Computed values

* rhombohedral BaSrScNbO$_{6}$ (R3): AK13 mean electronic relative permittivity 4.586, long-wavelength refractive index (mean over directions) 2.142, birefringence (extraordinary less ordinary index) -0.007
* α-Mg$_{2}$P$_{2}$O$_{7}$ (P2$_{1}$/c): r2SCAN+D3(BJ)-ATM mean electronic relative permittivity 2.593, long-wavelength refractive index (mean over directions) 1.610 [experimental value: refractive index 1.602]
* tetragonal SrTiO3 (I4/mcm): PBEsol mean electronic relative permittivity 6.374, long-wavelength refractive index (mean over directions) 2.525 [experimental value: SrTiO3 (Pm-3m): refractive index 2.409 (single crystal, at 589 nm, Verneuil boule); SrTiO3 (cubic perovskite, Pm-3m): electronic permittivity 5.1 (single crystal, ellipsometry)]
* tetragonal Li$_{2}$InGaSe$_{4}$ (lithium indium gallium selenide) (I$\bar{4}$2m): PBEsol (remark: doubtful) mean electronic relative permittivity 7.442, long-wavelength refractive index (mean over directions) 2.728
* hexagonal CsKPdSi$_{2}$ (cesium potassium palladium silicide) (P$\bar{6}$m2): r2SCAN (remark: doubtful) mean electronic relative permittivity 7.937, long-wavelength refractive index (mean over directions) 2.817
* rutile SnO2 (P42/mnm): PBEsol (remark: doubtful) mean electronic relative permittivity 4.655, long-wavelength refractive index (mean over directions) 2.157 [experimental value: electronic permittivity 4.1 (approximate value), refractive index 2.09 (at 589 nm)]
* monoclinic Cs$_{2}$PbHfSe$_{4}$ (cesium lead hafnium selenide) (P2/m): PBEsol (remark: doubtful) mean electronic relative permittivity 8.272, long-wavelength refractive index (mean over directions) 2.876
* Al6P4SbAs (C222): HLE16 mean electronic relative permittivity 7.351, long-wavelength refractive index (mean over directions) 2.711
* B1 LiBr: LDA mean electronic relative permittivity 3.692, long-wavelength refractive index (mean over directions) 1.921, birefringence (extraordinary less ordinary index) 0.000 [experimental value: electronic permittivity 3.22 (low temperature), refractive index 1.784 (at 589 nm, 298 K)]
* rhombohedral NiPbCl$_{6}$ (nickel lead chloride) (R$\bar{3}$): EV93 (remark: doubtful) mean electronic relative permittivity 9.069, long-wavelength refractive index (mean over directions) 3.011
* orthorhombic SrSn$_{2}$Te$_{3}$ (strontium tin telluride) (Immm): PBEsol (remark: doubtful) mean electronic relative permittivity 22.26, long-wavelength refractive index (mean over directions) 4.718
* PbZnTe2 (R3m): SG4 (remark: doubtful) mean electronic relative permittivity 10.43, long-wavelength refractive index (mean over directions) 3.230